Task: estimate the DFT-PBEsol result for AlB2Ga2P5 (space group Cm).
Answer: volume 16.3 Å³/atom

Task: estimate the DFT-HSE06 result for As2BRb3 (space group C2/c) (P = 4.5 GPa).
Answer: volume 29.3 Å³/atom
In the lab, As2BRb3 (C2/c) at ambient pressure shows a volume of 34.62 Å³/atom (diffraction).

Task: estimate the DFT-r2SCAN result for Sc3MnIn2 intermetallic (space group P4/mmm) (remark: doubtful).
Answer: volume 21.3 Å³/atom

Task: estimate the SevenNet-0 (machine-learned potential) result for Ta4FeCo intermetallic (space group I422).
Answer: volume 15.6 Å³/atom

Q: What does PET-OMat-S+D3(BJ) (machine-learned potential) give for α-Bi2O5Se (space group Aem2) (biaxially strained by -1.6% in the (100) plane)?
A: The volume is 15.8 Å³/atom.
Experiment gives unstrained Bi2O5Se (Aem2) a volume of 15.91 Å³/atom (293 K, diffraction).

Task: estimate the rev-vdW-DF2 result for BiBrCa4STe (space group I-4m2).
Answer: volume 29.9 Å³/atom

Task: estimate the r2SCAN+SOC result for CsScCdCl6 (space group P312).
Answer: volume 33.7 Å³/atom

Task: estimate the DFT (LDA) result for the tin silicide SnSi5 (space group Imm2).
Answer: volume 21.8 Å³/atom

Task: estimate the DFT-PBEsol result for Hf4CoAl intermetallic (space group I422).
Answer: volume 18.3 Å³/atom

Task: estimate the SCAN result for α-NaFeO2-type HfN2Sr.
Answer: volume 14.1 Å³/atom

Q: What does DFT-r2SCAN give for TaNbCo3Ni (space group R3m)?
A: The volume is 12.4 Å³/atom.

Q: What does GFN1-xTB (tight binding) give for zinc-blende BeSe?
A: The volume is 17.0 Å³/atom.

Q: What does SOGGA give for KNS3 (space group R3m)?
A: The volume is 22.0 Å³/atom.

Task: estimate the DFT-PBEsol result for delta′-NbN (space group P63/mmc).
Answer: volume 10.4 Å³/atom
Experimentally, NbN (P63/mmc) has a volume of 10.55 Å³/atom (diffraction).

Q: What does PBEsol+D3(BJ) give for CsHIRb3Te (space group Imm2)?
A: The volume is 38.0 Å³/atom.

Task: estimate the DFT (LDA) result for Al5As5GaN (space group P3m1).
Answer: volume 20.4 Å³/atom